First-principles data

Crystal  Symmetry  Case  lab value  Theory  Result
RuPt₂Ni₂Ga₅  P4mm, tetragonal  pressurized to 6 GPa  -  MVS  electronic density of states near the Fermi level (within about 0.2 eV) 0.351 states/eV per atom
Fe₃GaZn₂  P4/mmm, tetragonal  -  -  PBEsol  ρ_calc 8.448 g/cm^3; average nearest-neighbor distance 2.506 Å; lattice parameter along the a axis 3.029 Å; lattice constant c 7.887 Å; ⟨d⟩ from the Zn site to its 8 NNs 2.519 Å
Ni6CuGe  P-6m2  +3% uniaxial strain along [1-100]  -  r2SCAN  magnetic moment per atom 0.30 μB per atom
RuPd₂Si₄  R3̄m, rhombohedral  -  -  HSE06  formation energy per atom -0.36 eV per atom
Mn₂CoS₂O₄  Cm, monoclinic  uniaxial ε_[010] = +1.6%, ε⊥ = 0  -  HISS  largest on-site spin moment 3.006 μ_B
NiCo2Sn2  Pmma  -  -  PBEsol+DMFT  maximum dynamically screened moment of a d shell in the paramagnetic state 0.291 μ_B; largest instantaneous d-electron local moment 1.396 μ_B; quasiparticle mass renormalization 1.548
BaMoSe₃  Pm3̄m, cubic  -  -  HSE06  formation energy per atom -0.86 eV per atom
XeC₂O₄F₂  C2/m, monoclinic  biaxial ε∥ = -1.5%, (100) plane  -  r2SCAN+D3(BJ)  electron effective mass m* 2.16 m_e
rock-salt SiC  Fm-3m  -  -  PET-OMAD-S (machine-learned potential)  energy relative to the R3m phase 656.9 meV per atom
cubic perovskite BaNbO₃  -  -  -  WC  electronic density of states near the Fermi level (within about 0.2 eV) 0.251 states/eV per atom; G_VRH 103.0 GPa; E_Hill 261.5 GPa; single-crystal elastic constant C11 365.8 GPa; single-crystal elastic constant C12 99.92 GPa; single-crystal elastic constant C44 86.85 GPa
Al₂GeSe  I4̄2d, tetragonal  pressurized to 4 GPa  -  HSE06  calculated E_gap 1.72 eV
TiRuSi  Pnma  +2% uniaxial strain along [010]  unstrained TiRuSi (Ima2): volume 14.16 Å³/atom (diffraction)  r2SCAN+D3(BJ)  atomic volume 14.3 Å3/atom
indium monoarsenide  P6₃/mmc, hexagonal  -  InAs (F-43m): shear modulus 29.5 GPa (isotropic average of measured elastic constants), Young's modulus 76 GPa (polycrystal)  SevenNet-l3i5 (machine-learned potential)  G_VRH 8.37 GPa; E_Hill 23.97 GPa; single-crystal elastic constant C11 68.66 GPa; single-crystal elastic constant C12 53.17 GPa; single-crystal elastic constant C13 48.42 GPa; single-crystal elastic constant C33 92.46 GPa
InGaO3  P61  -3% uniaxial strain along [0001], other dimensions held  unstrained InGaO3 (β-Ga2O3 type, C2/m): band gap 3.3 eV (approximate)  HSE06  calculated E_gap 3.69 eV
PtCo3Al4  Im-3m  -  -  MACE-MPA-0 (machine-learned potential)  lowest zone-center optical phonon frequency (negative if imaginary) 110.6 1/cm
AgCu2Sn4  R-3m  -  -  PET-OMat-S (machine-learned potential)  atomic volume 22.1 Å3/atom
Hf₃Se₂Te₄  P3̄m1, trigonal  -  -  LDA  electronic density of states near the Fermi level (within about 0.2 eV) 0.290 states/eV per atom
CsNa₂SbSe₄  I4̄2m, tetragonal  -  -  mBEEF  atomic volume 35.1 Å3/atom
MgCu₂SiSe₄  I4̄2m, tetragonal  -  -  HSE06  calculated E_gap 2.04 eV
C₅H₄O₃  P2₁/c, monoclinic  -  a = 5.189, b = 5.886, c = 16.223 Å (293 K, on the paper's own axes)  HSE06+D3  lattice parameter along the a axis 5.088 Å; unit-cell parameter b 5.845 Å; lattice constant c 15.92 Å; ρ_calc 1.573 g/cm^3; average nearest-neighbor distance 1.138 Å; β (conventional cell) 90.44 deg
C₂H₆Hg  P2₁/c, monoclinic  -  -  DD-r2SCANH  calculated smallest direct gap 6.888 eV
C22H18O2  P-1  -  -  vdW-DF3-opt1  calculated smallest direct gap 1.999 eV
Lu2SiSe  R-3m  -  -  r2SCAN  single-crystal elastic constant C13 44.08 GPa; single-crystal elastic constant C33 133.8 GPa; single-crystal elastic constant C44 62.92 GPa; Poisson's ratio (Voigt–Reuss–Hill average) 0.219; vL (polycrystal) 4.093 km s⁻¹; speed of sound (shear waves, polycrystal) 2.456 km s⁻¹
Cd₂Zn₃Ga₃  R32, rhombohedral  -  -  r2SCAN  lowest zone-center optical phonon frequency (negative if imaginary) 24.50 1/cm
Hf4ZrSnN8  Amm2  -  -  r2SCAN  maximum first-shell bond length around tin 2.371 Å
Ca3SnO5  I4/mcm  -  -  PBEsol  lowest zone-center optical phonon frequency (negative if imaginary) -168.2 1/cm
aluminium  Pa3̄, cubic  -  Al (Fm-3m): refractive index 0.4 (at 400 nm)  SCAN+rVV10  589 nm reflectivity 94.87 %; refractive index at 589 nm 0.719; imaginary refractive index (589 nm) 7.284; refractive index at 193 nm 0.086; imaginary refractive index (193 nm) 2.197
hafnium titanate  P4̄2₁m, tetragonal  biaxial ε∥ = +0.8%, (001) plane  -  PBEsol  atomic volume 11.5 Å3/atom
Ti₃NiS₆  R3̄, rhombohedral  biaxial ε∥ = -0.8%, (0001) plane  -  AM05  electronic density of states near the Fermi level (within about 0.2 eV) 0.354 states/eV per atom; total energy per atom referenced to zero strain 1.157 meV per atom; direction-averaged in-plane stress σip (positive for tension) -1.491 GPa
Ba₃Cu₂O₅  Immm, orthorhombic  -  -  CHGNet 0.3.0 (machine-learned potential)  bulk elastic modulus 87 GPa
Bi₃InS₆  R3̄m, rhombohedral  R3̄m chemical order, 17% hetero-pairs  -  PET-OMat-S+D3(BJ) (machine-learned potential)  G_VRH 14.75 GPa; E_Hill 38.95 GPa; highest Gamma-point phonon wavenumber of the calculated cell 276.6 1/cm; E − E(R3m ordering) -0.273 meV per atom; Poisson's ratio (Voigt–Reuss–Hill average) 0.320
NbW₆Al  R3̄m, rhombohedral  -  -  PET-OMat-S (machine-learned potential)  formation energy per atom 0.03 eV per atom